First-principles data

Q: What does SevenNet-0 (machine-learned potential) give for argentic oxide (space group P42/mmc)?
A: The average volume per atom is 15.2 Å^3/atom.
In the lab, AgO (C2/c) shows a volume of 13.31 Å³/atom (diffraction).

Task: estimate the r2SCAN+rVV10 result for a neutral vacancy on the cobalt sublattice (V_Co) (6-fold site) in Co7Ge3Si3Zr4 (space group R3m) (34-atom supercell, referenced to the pure elements) (remark: doubtful: it includes the strain energy of another functional's geometry).
Answer: formation enthalpy 2.53 eV

Task: estimate the DFT (r2SCAN) result for Sc2In2Al3N7 (space group Cm).
Answer: average volume per atom 10.6 Å^3/atom

Task: estimate the DFT (r2SCAN) result for NiAs-type aluminium arsenide.
Answer: elastic tensor component C44 29.76 GPa, polycrystalline Poisson's ratio ν (Hill average) 0.306, polycrystalline longitudinal elastic wave velocity vl 5.650 km/s, isotropic aggregate VS 2.987 km/s and Debye characteristic temperature from elastic data 378.9 K
Experiment gives AlAs (F-43m) a longitudinal speed of sound of 5.7 km/s (approximate, derived from GaAs/AlAs superlattice line frequencies with elastic model, along growth axis, Raman folded acoustic phonons). Experiment gives AlAs (sphalerite, F-43m) a Debye temperature of 417 K. Experiment gives AlAs (zincblende, F-43m) a Poisson's ratio of 0.26.

Task: estimate the hybrid DFT (HSE06) result for Zr6SiSb2 (space group P-62m) (remark: doubtful: it includes the strain energy of another functional's geometry).
Answer: formation energy -0.87 eV/atom

Task: estimate the EAM (force field) result for Fe8CoNi (space group P3m1).
Answer: elastic tensor component C44 31.71 GPa and polycrystalline Poisson's ratio ν (Hill average) 0.377

Task: estimate the hybrid DFT (HSE06) result for Ga substituting for Al in HfRuCoAl (space group F-43m) (1 in 8).
Answer: substitution energy 0.52 eV

Q: What does hybrid DFT (HSE06) give for CMn2Sc2Si2(100) (space group I4/mmm) (d_slab = 5.7 Å)?
A: The calculated Eg is 0.00 eV.

Task: estimate the DFT (PBEsol) result for gallium on the silicon site (Ga_Si) (5-fold site) in Ca2Pd4Si3Sn (space group P-4m2) (site fraction 1/12).
Answer: substitution energy 0.30 eV

Q: What does hybrid DFT (HSE06) give for Sb2Ti5Zn(101) (space group I4/mcm) (d_slab = 9.2 Å)?
A: The vacuum work function is 3.76 eV.

Q: What does hybrid DFT (HSE06) give for AlAu2(100) (space group Pnma) (d_slab = 6.8 Å)?
A: The vacuum work function is 4.49 eV.

Q: What does DFT (PBEsol) give for AgAl2SiSr(100) (space group Imm2) (d_slab = 8.4 Å)?
A: The vacuum work function is 3.78 eV.